| Formula | Symmetry | System | lab value | Theory | Remark | Result |
|---|---|---|---|---|---|---|
| TiMnSr2O5 | Ima2, no. 46 | - | - | r2SCAN+U | - | volume 14 Å³ per atom |
| MgAu2O4 | I41/amd | - | - | r2SCAN+U | - | volume 14 Å³ per atom |
| Ga2Co3Ge | Cmmm, no. 65 | - | - | G0W0@r2SCAN | - | lifetime of electrons at 2 eV by G0W0 8.2 fs; inelastic mean free path of electrons at 2 eV by G0W0 5.0 nm; inelastic mean free path of electrons at 5 eV by G0W0 2.4 nm; lifetime of holes at 2 eV by G0W0 4.3 fs; inelastic mean free path of holes at 2 eV by G0W0 0.8 nm |
| Pd2Li2Si | Fddd, no. 70 | - | - | r2SCAN meta-GGA | - | phonon-limited resistivity at 300 K along the best direction in r2SCAN, with any correction for spin-orbit coupling 13.79 μΩ cm |
| Sn3Mg2O8(0001) | P63mc, no. 186 | - | - | r2SCAN meta-GGA | may be polar | surface energy 0.9 J/m² |
| Ag2Mg4La(111) | P42/mnm, no. 136 | - | - | r2SCAN meta-GGA | - | surface energy 1.0 J/m² |
| lead chloride hydroxide | C2/m, no. 12 | - | volume = 17.49 Å³/atom (diffraction) | r2SCAN+rVV10 | - | volume 17 Å³ per atom |
| MgSb2Se4 | R-3m, no. 166 | - | - | r2SCAN+rVV10 | - | density 5.43 g/cm³; energy above competing phases 29 meV/atom; cohesive energy 3.20 eV/atom |
| barium magnesium niobium oxide | P-3m1, no. 164 | - | - | r2SCAN meta-GGA | - | electronic permittivity 4.49; lowest optical vibration at Γ 99 cm⁻¹; highest vibration at Γ, with the longitudinal shift 789 cm⁻¹ |
| Ga2SnTe | I-42d | (112) surface | - | r2SCAN meta-GGA | - | surface energy 0.6 J/m² |
| Sc6NiTe2 | P-62m | (10-10) surface | - | r2SCAN+rVV10 | - | surface energy 1.0 J/m² |
| PtMnSeO6 | P-31c, no. 163 | - | - | r2SCAN+U | - | shear modulus 70 GPa; Young's modulus 181 GPa |
| ZnCd4Se5 | R3m, no. 160 | - | - | r2SCAN meta-GGA | - | density 5.48 g/cm³; energy above competing phases 18 meV/atom; cohesive energy 2.60 eV/atom |
| alpha-LiAlH4 | P21/c | - | volume = 11.47 Å³/atom (diffraction) | r2SCAN meta-GGA | - | volume 11 Å³ per atom |
| ZnMg4Se5 | P21, no. 4 | - | - | HSE06 hybrid DFT | - | computed least direct gap 3.46 eV |
| Bi3W2AsO12 | P1 | - | - | phonons at Γ and the response to a field (r2SCAN) | - | static permittivity, as AMSET was given it 26.8; polar phonon's effective energy 46 meV |
| ZrHf3N4 | P-6m2, no. 187 | - | - | r2SCAN meta-GGA | - | bulk modulus 268 GPa |
| Ir6DyB4 | P6/mmm, no. 191 | - | - | r2SCAN, quasi-harmonic to first order | - | mean linear thermal expansion at 300 K by r2SCAN 6.0 10⁻⁶/K; mean linear thermal expansion from 300 to 1000 K by r2SCAN 6.87 10⁻⁶/K; mean Grüneisen parameter at 300 K by r2SCAN 1.80; thermal pressure coefficient at 300 K by r2SCAN 4.41 MPa/K |
| baddeleyite-type niobium(V) oxynitride | - | - | NbON (P21/c): optical gap = 2.1 eV (at an unstated temperature, on a film) | r2SCANh | - | computed band gap 2.7 eV |
| Rh3Ru2FeTi2B2 | Pbam, no. 55 | - | - | r2SCAN meta-GGA | - | density 9.11 g/cm³; energy above competing phases 20 meV/atom; cohesive energy 6.16 eV/atom; states at Fermi level 0.29 per eV per atom |
| Ag3Pd | I4/mmm, no. 139 | - | - | r2SCAN meta-GGA | - | volume 17 Å³ per atom |
| Li2Sr2Si5O13 | P-1 | - | - | r2SCAN meta-GGA | - | free path beyond which half of the heat is carried at 300 K by the Boltzmann equation in r2SCAN 6.7 nm; mean lattice thermal conductivity with one isotope of each element at 300 K by the Boltzmann equation in r2SCAN 1.75 W/(m K); share of the heat-carrying phonons' scattering that is by four-phonon collisions at 300 K by the Boltzmann equation in r2SCAN 19.0 % |
| Sc2Pt | Pnma | (210) surface | - | r2SCAN meta-GGA | - | work function 3.7 eV |
| laurionite-type barium hydroxide iodide | - | - | - | r2SCAN meta-GGA | - | shear modulus 11 GPa; Young's modulus 27 GPa |